Computed values

We ran r2SCAN on a (103) slab of tetragonal ScCu2Si2 (scandium copper silicide) [I4/mmm] (remark: on (103), next to Cu, Sc and Si) and found that its final-state energy for N2 dissociation onto adjacent sites (r2SCAN) is -0.35 eV.
When orthorhombic tin(II) oxide [Cmce] is calculated with rev-vdW-DF2, the mass density is 6.16 g/cm^3 and the formation energy with respect to competing phases is 120 meV per atom. Experiment gives SnO (P4/nmm) a density of 6.45 g/cm³ (given as specific gravity).
When orthorhombic Li3AuS2 (lithium gold sulfide) [Ibam] is calculated with r2SCAN+rVV10, the shear modulus is 22 GPa and the elastic modulus is 57 GPa.
When tetragonal Zr4NbNi4P4 (zirconium niobium nickel phosphide) [I4/m] is calculated with r2SCAN, the average volume per atom is 14.5 Å^3/atom.
We ran HSE06 on monoclinic O11Te4Y2 [C2/c] and found that its computed minimum direct energy gap is 4.73 eV.
We ran r2SCAN+rVV10 on Tl2SiSe3 [P-1] and found that its average volume per atom is 28.6 Å^3/atom.
We ran HSE06 on SiTeS [P21/c] and found that its computed minimum direct energy gap is 3.01 eV, its computed Eg^SOC is 2.89 eV, its mass density is 3.05 g/cm^3 and its formation energy with respect to competing phases is 28 meV per atom.
When orthorhombic Co5Ni7 intermetallic [Cmmm] is calculated with r2SCAN, the mass density is 9.22 g/cm^3, the formation energy with respect to competing phases is 19 meV per atom, the E_coh per atom is 4.69 eV per atom and the DOS at EF is 0.80 per eV per atom.
When orthorhombic TlY3Te2 (thallium yttrium telluride) [Immm] is calculated with r2SCAN+rVV10, the mass density is 6.86 g/cm^3, the formation energy with respect to competing phases is -4 meV per atom, the E_coh per atom is 4.66 eV per atom and the DOS at EF is 0.24 per eV per atom.
We ran r2SCAN on an interstitial fluorine atom (F_i) in tetragonal Sc2NiAl8 intermetallic [P4/mmm] and found that its binding energy (BE) of one additional F atom is 2.41 eV, its excess volume of the cell with one added F atom over the pristine cell is 6.8 Å3 and its net cell magnetic moment change ΔM for one added F atom is 0.00 μB.
We ran r2SCAN on a (10-11) slab of hexagonal Nb2AuAl3 intermetallic [P6_3/mmc] and found that its γ_surf is 2.10 J m⁻².
We ran r2SCAN on tetragonal Ni4Cu3Si (nickel copper silicide) [I4/mmm] and found that its transport spin polarisation Pt (negative for minority spin) is 0.00 %, its lowest Drude plasma frequency in any crystal direction is 4.79 eV, its largest principal plasma frequency is 6.43 eV, its resistivity–mean free path product is 9.7 10⁻¹⁶ Ω m², its resistivity–mean free path product along the most favorable axis is 6.9 10⁻¹⁶ Ω m² and its product of bulk resistivity and mean free path along the least favourable axis is 12.1 10⁻¹⁶ Ω m².
We ran r2SCAN on orthorhombic LaFeO3 [Pnma] and found that its B0 is 175 GPa. As measured, LaFeO3 (Pnma) has a bulk modulus of 170 GPa (powder, 290 K, high-pressure neutron diffraction to 5.5 GPa).
We ran PBEsol on cubic Ti7Te (titanium telluride) [Fm-3m] (face: (1 0 0)) and found that its relative area of the {100} form in the equilibrium morphology is 24.5 %.
We ran r2SCAN on the (10-2) surface of NiV11O18 [P1] and found that its hydrogen adsorption energy calculated with the r²SCAN functional is -0.30 eV, its sulfur adsorption energy calculated with the r²SCAN functional is -0.53 eV and its r²SCAN adsorption energy difference ΔE_H* − ΔE_S* is 0.23 eV.
When Sc5As3 [Pnma] is calculated with r2SCAN, the mass density is 4.71 g/cm^3, the formation energy with respect to competing phases is -2 meV per atom, the E_coh per atom is 4.84 eV per atom and the DOS at EF is 0.71 per eV per atom.
When orthorhombic Rb2AgVTe4 (rubidium silver vanadium telluride) [Fddd] is calculated with r2SCAN, the average volume per atom is 37.4 Å^3/atom.
We ran r2SCAN on cubic Cd16OSe15 [I-43m] (no spin) and found that its average volume per atom is 27.8 Å^3/atom.
When a (011) slab of orthorhombic Zr2V3Si4 (zirconium vanadium silicide) [Pnma] is calculated with r2SCAN, the γ_surf is 2.35 J m⁻².
We ran r2SCAN+U on Ba3HoCr4(PO4)8 [C2] (remark: 4f moments left out; the magnetic order is undecided) and found that its maximum magnetic moment on an individual atom is 2.29 μB, its saturation magnetisation μ_0M_s is 0.17 T and its ferromagnetic stabilization energy relative to the lowest competing magnetic order is 0.0 meV per magnetic atom.
We ran r2SCAN+U on Na12Co4(TeO4)(CO3)4(PO4)3 [P1] and found that its mass density is 3.29 g/cm^3 and its formation energy with respect to competing phases is 37 meV per atom.
When orthorhombic LuSc2N3 (lutetium scandium nitride) [Immm] is calculated with HSE06, the net magnetic moment μ is 0.00 μB per atom.
We ran r2SCAN on the (11-20) surface of Mg2Ti3O8 [P63mc] and found that its γ_surf is 1.37 J m⁻².
We ran r2SCAN on tetragonal HfTiRh2 intermetallic [P4/mmm] and found that its average volume per atom is 15.9 Å^3/atom.